Simulation summary

We ran DFT-PBEsol on ordered Ge0.5Si0.5O2 (P2_1/c) and found that its heat of formation is -2.23 eV atom⁻¹.
When InAlO3 (11-20) (R3c) (7.8 Å thick film) is calculated with DFT-HSE06, the theoretical min. direct gap is 3.155 eV.
When a two-dimensional (2D) nanosheet of beta-gallium(II) sulfide (2-layer) is calculated with PBEsol+D3, the theoretical bandgap is 1.97 eV. Experimentally, GaS (beta-GaS, hexagonal layered, P63/mmc) has a band gap of 2.44 eV (few layers, 10.3 nm, spectroscopic imaging ellipsometry).
We ran DFT-PBEsol on L12 TiCo3 (111) (8.2 Å thick film) (remark: doubtful) and found that its DOS within ~0.2 eV of E_F is 1.021 states/eV per atom and its spin polarization ratio near the Fermi energy is -61.45 %.
We ran PBE+D3(BJ) on ordered Ga0.5Al0.5N (11-20) (P3m1) (6.3 Å thick film) (remark: doubtful: it includes the strain energy of another functional's geometry) and found that its surface energy σ is 2.40 J/m².
We ran PBE+D3(BJ) on Hf2SiGeTe8 (Cm) and found that its heat of formation is -0.45 eV atom⁻¹.
When Sn3S2Se4 (C2/m) is calculated with DFT-PBE, the theoretical min. direct gap is 0.840 eV.
When elpasolite Rb2KCrF6 is calculated with DFT-PBE, the net magnetic moment μ is 0.30 Bohr magnetons per atom.
When a neutral Ga antisite on the Mg site in inverse spinel magnesium gallate (Imma) (pure-element reservoirs, 28-atom supercell) is calculated with DFT-r2SCAN, the energy of formation is 3.95 eV.
When Ag on the Cd site in ordered Cd0.5Hg0.5Br2 (P-4m2) ((001)-oriented, in-plane biaxial strain of +2%, 1 of 4 sites doped) is calculated with DFT-r2SCAN, the total magnetic moment per cell is 0.961 Bohr magnetons and the highest spin magnetic moment among all atomic sites is 0.202 Bohr magnetons.
When Cu on the Co site (next to 8 Co and 4 Ta) in ordered Ta0.5Nb0.5Co3 (P4/mmm) (dopant: Cu, 16.7%) is calculated with revPBE (remark: doubtful: the average over energy may be far from the value at the Fermi level itself, and can even change the other way), the DOS within ~0.4 eV of E_F is 0.756 states/eV per atom.
We ran PBE+U on Pd substituting for Cu in Cu2O (Pn-3m) (1 in 32) and found that its theoretical largest gap near E_F is 0.328 eV and its theoretical HOMO-LUMO gap is 0.000 eV. When undoped Cu2O (Pn-3m) is measured, the band gap is 2.1 eV (direct).
We ran DFT-PBE on beta-lithium aluminide (Fd-3m) and found that its length of lattice vector a is 6.354 Å. When LiAl (Fd-3m) is measured, a = 6.376 Å.
When a (11-20) slab of AgCrSe2 (silver chromium diselenide) (R3m) (7.5 Å thick film) is calculated with DFT-PBEsol, the net magnetic moment μ is 0.75 Bohr magnetons per atom.
We ran DFT-PBEsol on In on the Au site (next to 6 Ga and 3 Mg) in MgAuGa (P-62m) (dopant: In, 11.1%) and found that its length of lattice vector a is 7.442 Å, its unit cell dimension c is 3.326 Å, its ⟨d_NN⟩ (dopant site, 9-fold coordination) is 2.835 Å and its ΔV/V (per-atom volumes) is 1.832 %.
When a two-dimensional (2D) nanosheet of InGa2Se2S is calculated with HSE06@PBE, the theoretical bandgap is 2.58 eV.
When ZrMoS4 (Pmmn) is calculated with DFT-PBEsol, the DOS within ~0.4 eV of E_F is 0.571 states/eV per atom.
We ran r2SCAN+SOC on LaSH (100) (P4/nmm) (8.1 Å thick film) (remark: doubtful: it includes the strain energy of another functional's geometry) and found that its surface energy σ is 0.99 J/m².
We ran AM05 on a (001) film of Pt2GeSi (about 7 Å thick (on the ordered crystal's own axes), with V for the outermost Ge) and found that its theoretical bandgap is 0.00 eV.
We ran DFT-r2SCAN on thortveitite-type cadmium pyrovanadate (110) (11.1 Å thick film) and found that its theoretical min. direct gap is 3.208 eV.
When ScIrSi3 (I4mm) is calculated with DFT (LDA), the DOS within ~0.2 eV of E_F is 0.327 states/eV per atom.
We ran DFT-PBEsol on the (110) surface of Ti2AgZn (P4/mmm) (8.0 Å film) and found that its surface energy σ is 1.74 J/m².
When a two-dimensional (2D) nanosheet of WMoS2Se2 (Cm) (2-layer) is calculated with PBE+D3(BJ), the hole effective mass m_h* harmonically averaged over directions is 1.175 m₀.
We ran PET-MAD-S 1.6 (machine-learned potential) on HgZn2SeTe2 (11-20) (P3m1) (8.6 Å thick film) and found that its surface energy σ is 0.22 J/m².